Q: What does PBEsol give for tetragonal WGeSi in #107?
A: The volume is 14.1 Å³/atom.

Task: estimate the PBEsol result for double perovskite Ba2MgWO6 in Fm-3m (at 2.5 GPa).
Answer: volume 13.0 Å³/atom
When Ba2MgWO6 (Fm-3m) at ambient pressure is measured, the volume is 13.35 Å³/atom (diffraction).

Q: What does r²SCAN give for cubic Tl3TaSe4 in #217?
A: The volume is 31.7 Å³/atom.

Task: estimate the EAM (force field) result for cubic ZrW2 in #227.
Answer: volume 18.5 Å³/atom
As measured, it has a volume of 18.36 Å³/atom (diffraction).

Task: estimate the PBEsol result for frankdicksonite (BaF2) (biaxial ε_∥ = -3%, (111) plane).
Answer: volume 18.9 Å³/atom
As measured, unstrained BaF2 (Fm-3m) has a volume of 19.86 Å³/atom (diffraction).

Q: What does LDA give for cubic MgLi2In in #225?
A: The volume is 17.3 Å³/atom.

Task: estimate the PET-OMat-S (machine-learned potential) result for cubic ZnAl in #227.
Answer: volume 16.5 Å³/atom

Task: estimate the PET-OMat-S (machine-learned potential) result for tetragonal LaC2 (biaxial ε_∥ = -1.2%, (001) plane).
Answer: volume 16.7 Å³/atom
When unstrained LaC2 (I4/mmm) is measured, the volume is 16.95 Å³/atom (diffraction).

Q: What does PET-OMAD-S (machine-learned potential) give for rock salt SnTe in #225?
A: The volume is 31.0 Å³/atom.
In the lab, it shows a volume of 31.11 Å³/atom (diffraction).

Task: estimate the PBEsol result for Föppl-structure LiO (at 6 GPa).
Answer: volume 7.5 Å³/atom
When LiO (P63/mmc) at ambient pressure is measured, the volume is 8.37 Å³/atom (diffraction).

Q: What does r²SCAN give for β-LiAl?
A: The volume is 16.0 Å³/atom.

Task: estimate the r²SCAN result for LaPd2Ga2 in I4/mmm.
Answer: volume 19.7 Å³/atom

Q: What does PBEsol give for rutile GeO2 in P42/mnm (+3% biaxial strain in the (100) plane)?
A: The volume is 9.7 Å³/atom.
In the lab, unstrained GeO2 (P42/mnm) shows a volume of 9.20 Å³/atom (diffraction).

Q: What does r²SCAN give for trigonal CaZn2As2 in #164?
A: The volume is 20.8 Å³/atom.
As measured, it has a volume of 21.03 Å³/atom (diffraction).

Q: What does PBEsol give for BaSr3O4 in Pm-3m?
A: The volume is 18.0 Å³/atom.

Task: estimate the PBEsol result for rhombohedral Hf2CO in #166.
Answer: volume 12.0 Å³/atom